Rb₁₇Fe₅O₁₆ (Cm) was studied in r²SCAN+U, where its formation energy from the elements equals -1.6 eV atom⁻¹. Sc₂TaB₆ (P6/mmm) was studied in DFT (r2SCAN), where its cell volume per atom equals 10 Å^3/atom. Within DFT (r2SCAN), skutterudite Sn₃Ir₂Te₃ is found to have a ρ_calc of 8.97 g/cm3, an E_hull (compound itself excluded from the hull) of -87 meV per atom and an atomisation energy per atom of 4.31 eV atom⁻¹. Within DFT (r2SCAN), Zn₂Ge₂AsP₃(210) surface (C2) is found to have a surface energy γ of 0.9 J/m2. HfZr₅N₆ (C2/m) was studied in DFT (r2SCAN), where its spread of SC gap Δ(k) over the FS, r2SCAN equals 42 %, its r2SCAN superconducting coherence length in the clean limit equals 53 nm, its r2SCAN London penetration depth λ_L in the clean limit equals 35 nm, its λ⟨ω²⟩ (r2SCAN) equals 1178 meV² and its electron-phonon-coupling-weighted log-average phonon energy equals 28.4 meV. Pb2ZrTiO6 (Fm-3m) was studied in DFT (r2SCAN), where its ε_elec from r2SCAN equals 6.76. In the lab, PbZr0.5Ti0.5O3 (perovskite, P4mm) shows an electronic permittivity of 5.64 (film, spectroscopic ellipsometry). Within r²SCAN+rVV10, NaIn₂Ga(011) surface (Pnma) is found to have a surface energy γ of 0.6 J/m2. ordered Mg₀.₂₅Zn₀.₇₅O (Cm) was studied in r²SCAN+rVV10, where its ρ_calc equals 5.03 g/cm3, its E_hull (compound itself excluded from the hull) equals 31 meV per atom and its atomisation energy per atom equals 4.24 eV atom⁻¹. Within r²SCAN+rVV10, Y3AsTe3 (P21/m) is found to have a formation energy from the elements of -1.7 eV atom⁻¹. 14H-SiC was studied in DFT (r2SCAN), where its ρ_calc equals 3.22 g/cm3, its E_hull (compound itself excluded from the hull) equals -300 meV per atom and its atomisation energy per atom equals 6.44 eV atom⁻¹. Experimentally, SiC (phase not stated) has a cohesive energy of 1180 kJ/mol. Experimentally, SiC (α, P63mc) has a density of 3.214 g/cm³. Pb₆Se₅ (C2/m) was studied in G0W0@HSE06 with spin-orbit coupling, where its E_inv (G0W0, negative for inverted bands) equals -0.42 eV and its G0W0 class margin equals 0.00 eV. Within DFT (r2SCAN), PbTi₂O₆ (Pbcn) (temperature: 300, grain: 20) is found to have a lattice thermal conductivity along the c axis at 300 K (BTE, r2SCAN) of 4.53 W m-1 K-1. Within DFT (r2SCAN), AuGa (Pnma) is found to have a net spin moment of 0.0 μB/atom. Within linear response in r²SCAN, hcp Ru (P63/mmc) is found to have an EPC constant λ (r2SCAN, SOC-corrected where applicable) of 0.47. Within DFT (r2SCAN), CaBe₂P₂ (P3̄m1) is found to have a net spin moment of 0.0 μB/atom. Within DFT (r2SCAN), the (211) surface of Hf3Al3N (Fd-3m) is found to have a surface energy γ of 1.9 J/m2. CsW(PO4)2 (C2/m) was studied in HSE06, on the structure from r²SCAN, where its high-frequency dielectric constant (HSE06) equals 2.92. Mg₃Zr₃N (Fd3̄m) was studied in DFT (r2SCAN), where its formation energy from the elements equals -0.5 eV atom⁻¹. Within PBEsol, on the structure from r²SCANh, Ba2InNbO6 (Fm-3m) is found to have an electronic part of the relative permittivity from the PBEsol functional of 4.97. Within hybrid DFT (HSE06), Bi₃O₂S₃ (I4/mmm) is found to have a calculated smallest valence-to-conduction band separation at the same k-point of 0.84 eV. Within r²SCAN+rVV10, MgHg₂Cd₂Te₅ (I4̄m2) is found to have a lattice contribution to the thermal conductivity at 300 K, maximized over direction (Boltzmann equation, r2SCAN functional) of 0.75 W m-1 K-1. Li3V5O10 (P-1) was studied in r²SCAN+U, where its cell volume per atom equals 10 Å^3/atom. Within hybrid DFT (HSE06), Y₂ZrO₅ (Pnma) (temperature: 300) is found to have a lattice thermal conductivity along the c axis at 300 K (BTE, HSE06) of 1.76 W m-1 K-1. BeAl₂Te₄ (I4̄) (temperature: 300, mass of: Al, mass: 69.7) was studied in Boltzmann equation in r²SCAN, with Al's mass set to 69.7, where its κ_l,avg (300 K, BTE, r2SCAN, mass of one element modified) equals 8.21 W m-1 K-1, its phonon thermal conductivity κ_ph in the highest-κ direction at 300 K, from the Boltzmann equation with r2SCAN and a modified mass for one element equals 8.37 W m-1 K-1, its smallest principal component of the lattice thermal conductivity tensor at 300 K from the Boltzmann transport equation with r²SCAN and a modified mass for one element equals 8.13 W m-1 K-1, its κ_L,max/κ_L,min at 300 K (r²SCAN, BTE, mass of one element modified) equals 1.03, its isotopically pure average lattice thermal conductivity at 300 K (r2SCAN, BTE, one element's mass changed) equals 8.52 W m-1 K-1 and its average phonon linewidth-to-frequency ratio at 300 K from the r2SCAN Boltzmann transport equation with the mass of one element modified equals 0.61 %. Within DFT (PBEsol), Zr4Co2In5 (P2/m) (wavelength: 555, thickness: 200) is found to have a b* of 1, a C* value in CIELAB colour space of 1, an integrated solar absorptance A_sol of an optically flat surface of 42 %, a visible light transmission (VLT) at 200 nm film thickness of 0.00 %, a width of the photon-energy range with indefinite permittivity of 0.00 eV and a reflectance difference between polarizations at 555 nm of 3 points. AlSiP (P3m1) was studied in hybrid DFT (HSE06), where its cell volume per atom equals 20 Å^3/atom. Within Eliashberg theory (on r²SCAN's linear response, with PBEsol's spin-orbit correction), Zr₅GaSn₃ (P6₃/mcm) is found to have a r2SCAN electronic specific heat coefficient γ, including any spin-orbit correction of 19.71 mJ/(mol K²), a T_c (anisotropic Eliashberg, r2SCAN, any SOC correction included) of 0.5 K, an EPC constant λ (r2SCAN, SOC-corrected where applicable) of 0.43, an isotropic Eliashberg T_c (r2SCAN, SOC-corrected where applicable) of 0.4 K, a defect-free London length λ_L calculated with r2SCAN, including the spin-orbit correction if any of 87 nm and a r2SCAN superconducting coherence length in the clean limit, including any spin-orbit correction of 657 nm. ordered Mg₀.₅Cd₀.₅Te (I4̄2d) (temperature: 600, bands: hse06, carriers: electrons, doping: 19) was studied in perturbation theory (r²SCAN), where its optical dielectric constant (AMSET input) equals 6.0. Within r²SCAN+rVV10, K₂MgTe₂ (Ibam) is found to have a formation energy from the elements of -1.2 eV atom⁻¹. Sr₃In₂Ge(010) surface (Cmcm) was studied in r²SCAN+rVV10, where its E_vac − E_F equals 2.6 eV. TiMo₂C₂ (C2/c) was studied in DFT (r2SCAN), where its ρ_calc equals 7.49 g/cm3, its E_hull (compound itself excluded from the hull) equals 105 meV per atom, its atomisation energy per atom equals 6.64 eV atom⁻¹ and its DOS at the Fermi level equals 0.42 per eV per atom. Within hybrid DFT (HSE06), Bi₃SbO₇ (Cmcm) (carriers: both) is found to have a smallest HSE06 direct gap between the top two valence bands near the band edge of 0.00 eV, a ratio of the larger to the smaller of the average electron and hole effective masses in HSE06 of 1.19 and a larger of the average electron and hole effective masses in HSE06 of 2.18 m₀.